HfTiCu2Ge2 in I4mm, No. 107; GGA-PBE; atomic volume: 15.7 Å³ per atom
alpha-Cr; GGA-PBE (remark: doubtful); atomic volume: 11.5 Å³ per atom; vs measured: volume 11.99 Å³/atom (diffraction)
pyrargyrite (Ag3SbS3) in R3c, No. 161, under 0.5 GPa; PET-OMat-S (machine-learned potential); atomic volume: 23.1 Å³ per atom; vs measured: Ag3SbS3 (R3c) at ambient pressure: volume 21.91 Å³/atom (diffraction)
Hg3SeTe2 in P-3m1, No. 164; GGA-PBEsol; atomic volume: 25.7 Å³ per atom
TiNi2Ag in Fm-3m; PET-OMat-S (machine-learned potential); atomic volume: 13.6 Å³ per atom
AgLiTa2S6 in Cmmm; GGA-PBEsol; atomic volume: 19.4 Å³ per atom
KNaTiO3 in C2/c, No. 15; GGA-PBEsol; atomic volume: 14.2 Å³ per atom
MoMnAl in I4mm, No. 107; PET-OMat-S (machine-learned potential); atomic volume: 13.6 Å³ per atom
CuSnO2 in P4mm, No. 99; rev-vdW-DF2; atomic volume: 16.0 Å³ per atom
half-Heusler LuNiBi; PET-OMat-S (machine-learned potential); atomic volume: 21.8 Å³ per atom
ScCu2 in I4/mmm, -1.6% biaxial strain in the (001) plane; PBE+rVV10L; atomic volume: 14.9 Å³ per atom
Ni2P in P-62m, -2.4% uniaxial strain along [0001]; r²SCAN; atomic volume: 10.8 Å³ per atom; vs measured: unstrained Ni2P (P-62m): volume 11.17 Å³/atom (diffraction)
Sn3Ge5 in P3m1, No. 156, under 0.5 GPa; GFN1-xTB (tight binding); atomic volume: 27.3 Å³ per atom
Co5PtNi4 in P3m1, No. 156; EAM (force field); atomic volume: 11.4 Å³ per atom
Zn4VGaO7 in C2/c, No. 15; PBE+U; atomic volume: 11.8 Å³ per atom
MnGeN2 in P3m1, No. 156; SevenNet-0 (machine-learned potential) (remark: not the ground state); atomic volume: 12.2 Å³ per atom